Calculated properties

DFT (PBEsol) gives rhenium diboride in P6_3/mmc a bulk modulus B of 344 GPa. In the lab, ReB2 (hexagonal ReB2 type, P63/mmc) shows a bulk modulus of 383 GPa (295 K, resonant ultrasound spectroscopy).
PET-MAD-S 1.6 (machine-learned potential) predicts that TiWPt2Al4 in Pmm2 (remark: without LO-TO splitting) has a highest Γ-point phonon frequency of 387 cm-1.